Compound & Symmetry & System & Functional & Remark & Result & expt. \\
\hline
PbZrO$_{3}$ (lead zirconate) & Amm2, No. 38 & -2.4% axial strain along [100] at fixed cross-section & DFT (PBE) & - & calculated smallest direct gap 2.929 eV & - \\
MgZn$_{5}$O$_{6}$ & Cm, No. 8 & - & DFT (r2SCAN) & - & mean electron effective mass 0.23 m_e & - \\
Pb$_{2}$ZrTiO$_{6}$ (PZT 50/50) & P4mm, No. 99 & - & DFT (PBE) & - & lattice constant a 5.673 Å; lattice constant c 4.433 Å; density 7.561 g/cm³; mean distance to the nearest neighbour 2.047 Å & - \\
Zn$_{2}$SnGeO$_{6}$ & R3, No. 146 & -1.5% [0001] uniaxial strain & DFT (PBEsol) & - & calculated band gap 1.46 eV & - \\
Co$_{4}$Cu$_{3}$Al$_{7}$ & P3m1, No. 156 & +1.6% axial strain along [11$\bar{2}$0] at fixed cross-section & MACE-MPA-0 (machine-learned potential) & - & energy relative to the unstrained cell 1.743 meV/atom; uniaxial stress, positive in tension 2.588 GPa & - \\
Na$_{4}$H$_{3}$F & Pm$\bar{3}$m, No. 221 & +1% [110] uniaxial strain & rev-vdW-DF2 & - & mean electron effective mass 0.42 m_e & - \\
Ca3NAs & Pm-3m & on the lattice of Ca3NP & PBE+D3 & without LO-TO splitting & highest zone-center phonon frequency 382 cm-1 & - \\
MnCl$_{2}$ (manganese(II) chloride) & - & ultrathin sheet & DFT (PBEsol) & not the ground state & mean distance to the nearest neighbour 2.509 Å; height between the outermost atoms 2.759 Å; lattice constant a 3.631 Å; mean distance from the Mn site to its 6 nearest neighbours 2.509 Å & - \\
Mg$_{2}$AsF & R3m, No. 160 & - & hybrid DFT (HSE06) & - & calculated band gap 1.77 eV & - \\
CsPbBr3 & Pm-3m & on the lattice of CsPbI3 & DFT (PBEsol) & - & hole mass (harmonic mean over directions) 0.239 m_e & unstrained CsPbBr3 (Pnma): hole mass 0.24 m_e (single crystal, angle-resolved photoelectron spectroscopy) \\
SnMoSe4 & - & sheet, +0.8% uniaxial strain in its plane, at right angles to a shortest lattice vector & DFT (LDA) & - & calculated band gap 0.00 eV & - \\
ordered W$_{0.4}$Mo$_{0.6}$ & Fmmm, No. 69 & - & PET-MAD-S 1.6 (machine-learned potential) & - & formation energy 0.00 eV/atom & - \\
In$_{3}$GaTeSe$_{3}$ & P3m1, No. 156 & ε$_{biax}$ = +1.2% in the (0001) plane & PBE+D3(BJ) & - & energy relative to the unstrained cell 1.929 meV/atom; mean in-plane stress, positive in tension 0.865 GPa & - \\
Sr2TiHfO6 & P4/mmm & at 4.5 GPa & optB88-vdW & - & volume 12.9 Å³/atom & - \\
Hf$_{2}$TiO$_{6}$ & I4/mmm, No. 139 & pressurized to 4 GPa & vdW-DF-C09 & - & calculated band gap 1.53 eV & - \\
PbFe$_{2}$OS$_{2}$ & Pmmn, No. 59 & - & DFT (LDA) & doubtful: it includes the strain energy of another functional's geometry & formation energy -0.68 eV/atom & - \\
Li$_{2}$TiGeO$_{5}$ & P4/nmm, No. 129 & pressurized to 5 GPa & DFT (PBEsol) & doubtful & mean electron effective mass 2.57 m_e & - \\
HfSn$_{3}$O$_{8}$ & Pmmm, No. 47 & - & rev-vdW-DF2 & - & hole mass (harmonic mean over directions) 1.662 m_e & - \\
Ni$_{3}$Fe & R$\bar{3}$m, No. 166 & -1.2% [0001] uniaxial strain & DFT (PBEsol) & - & lattice constant a 2.467 Å; lattice constant c 23.89 Å; density 9.175 g/cm³; mean distance to the nearest neighbour 2.447 Å; shortest distance from Fe to its first shell of neighbours 2.447 Å; longest distance from Fe to its first shell of neighbours 2.467 Å & - \\
ordered Cd$_{0.5}$Zn$_{0.5}$O & R3m, No. 160 & - & MACE-MPA-0 (machine-learned potential) & - & volume 14.6 Å³/atom & - \\
Zr3Si3N8 & R-3m & - & PET-MAD-S 1.6+D3(BJ) (machine-learned potential) & - & lowest optical phonon at the zone centre (negative if imaginary) 146.2 cm⁻¹ & - \\
Sr$_{2}$ZrPbO$_{6}$ & I4/m, No. 87 & - & DFT (PBEsol) & - & formation energy -2.56 eV/atom & - \\
Sn$_{2}$ZrTiO$_{6}$ & Fm$\bar{3}$m, No. 225 & - & DFT (r2SCAN) & - & hole mass (harmonic mean over directions) 0.394 m_e & - \\
Ga$_{6}$P$_{5}$As & Cm, No. 8 & - & optB88-vdW & - & mean electron effective mass 0.08 m_e & - \\
GdYO$_{2}$ & R3m, No. 160 & ε$_{biax}$ = +1% in the (0001) plane & DFT (PBE) & doubtful & density of states within about 0.2 eV of the Fermi level 0.783 states/eV per atom; spin polarisation near the Fermi level 6.98 % & - \\
Ga2PSb & P3m1 & - & PBE+D3 & - & density of states within about 0.2 eV of the Fermi level 0.053 states/eV per atom & - \\
TaC & R3m & - & DFT (PBEsol) & - & density of states within about 0.4 eV of the Fermi level 0.410 states/eV per atom & - \\
TaMo3S8 & P-6m2 & - & DFT (r2SCAN) & - & density of states within about 0.4 eV of the Fermi level 0.165 states/eV per atom & - \\
Ba$_{2}$YCu$_{5}$S$_{6}$ & C2/m, No. 12 & ε$_{biax}$ = +1.5% in the (100) plane & DFT (PBEsol) & - & hole mass (harmonic mean over directions) 0.756 m_e & - \\
CsAsF$_{6}$ (cesium hexafluoroarsenate) & R$\bar{3}$, No. 148 & at the lattice parameters of RbAsF$_{6}$ & DFT (PBE) & - & mean electron effective mass 0.88 m_e & - \\
CeRhCd$_{2}$In$_{3}$ & P$\bar{4}$m2, No. 115 & ε$_{biax}$ = +2% in the (100) plane & DFT (PBEsol) & - & density of states within about 0.2 eV of the Fermi level 1.320 states/eV per atom; spin polarisation near the Fermi level 57.44 %; largest spin moment on one atom 0.540 μB; energy relative to the unstrained cell 7.543 meV/atom; mean in-plane stress, positive in tension 2.758 GPa & - \\
TiWO$_{5}$ & I4mm, No. 107 & - & vdW-DF-cx & - & formation energy -2.51 eV/atom & - \\